Computed values

Pb substituting for Cd in CdSe (Fm-3m) (1 in 16) was studied in r2SCAN, where its unit-cell parameter a equals 5.720 Å, its mean dopant–neighbour distance over the 6 closest atoms equals 2.965 Å and its relative variation of the volume per atom equals 1.557 %.
Within r2SCAN+D3(BJ), a Br-on-S substitution in tetragonal ordered CuS0.5Te0.5 (P4mm, no. 99) (with 25% bromine) is found to have an electronic density of states near the Fermi level (within about 0.4 eV) of 0.532 states/eV per atom.
A 2D slab of monoclinic TaWS3Se (Cm, no. 8) (thickness 1 layer) was studied in r2SCAN+SOC (remark: doubtful), where its WF equals 5.93 eV.
Within PET-MAD-S 1.6+D3(BJ) (machine-learned potential), rhombohedral WS2 is found to have a formation energy per atom of -1.01 eV per atom. Measurements on WS2 (P63/mmc) find a formation enthalpy of -259.4 kJ/mol, or -0.8962 eV/atom (thermochemical tables).
Within PBEsol, orthorhombic Ru3WNi2Cu2Al8 (Fmmm, no. 69) is found to have a formation energy per atom of -0.43 eV per atom.
Within r2SCAN, an Y-on-Sc substitution (site 1 of 3) in tetragonal Sc5ZrRh4 (P4/mmm, no. 123) (1 out of 20) is found to have a substitution energy E_sub of 0.65 eV.
cubic La2Sn2O7 (Fd-3m, no. 227) was studied in PBE0, where its calculated largest spacing between adjacent energy levels near the Fermi level equals 5.204 eV and its calculated HOMO-LUMO energy gap ΔE_HL equals 5.204 eV. Experimentally, La2Sn2O7 (Fd-3m) has a band gap of 4.5 eV (pyrochlore).
Within r2SCAN+rVV10, a Ga-on-Fe substitution (site 3 of 5) in monoclinic Fe5Co3Pt8 (Pm, no. 6) (1 out of 10) (remark: doubtful: it includes the strain energy of another functional's geometry) is found to have a substitution energy E_sub of -0.64 eV.